When Li2V3WO8 (C2/c) is calculated with PBE+U, the largest spin moment on one atom is 1.860 μB. We ran PBE on monoclinic Mn$_4$Co$_4$Si$_3$Ge (Pm) and found that its largest spin moment on one atom is 3.010 μB. When rhombohedral AgCrS$_2$ (silver chromium disulfide) (R3m) is calculated with LDA, the largest spin moment on one atom is 2.653 μB. In the lab, AgCrS2 (R3m) shows an ordered moment of 2.66 μB (for Cr, at 1.5 K, by neutron diffraction, on a powder). We ran PBE+U on cubic Ni$_4$MnGeO$_8$ (F$\bar{4}$3m) and found that its largest spin moment on one atom is 3.750 μB. We ran PBEsol on hexagonal In$_2$MnFeO$_6$ (P$\bar{6}$m2) (ε$_{biax}$ = +3% in the (0001) plane, all other strains zero) and found that its largest spin moment on one atom is 3.940 μB and its mean in-plane stress, positive in tension is 10.93 GPa. When orthorhombic ordered MnSe$_{0.5}$Te$_{0.5}$ (C222) ([001] axis strained uniaxially by +2%) is calculated with LDA, the largest spin moment on one atom is 4.410 μB. We ran PBEsol on orthorhombic Co$_3$Al$_2$GeO$_8$ (Imm2) ([100] axis strained uniaxially by -0.75%) and found that its largest spin moment on one atom is 2.201 μB, its energy relative to the unstrained cell is 0.304 meV/atom and its uniaxial stress, positive in tension is -1.503 GPa. We ran PBE on monoclinic CrSi$_3$P$_3$ (P2$_1$) and found that its largest spin moment on one atom is 2.600 μB.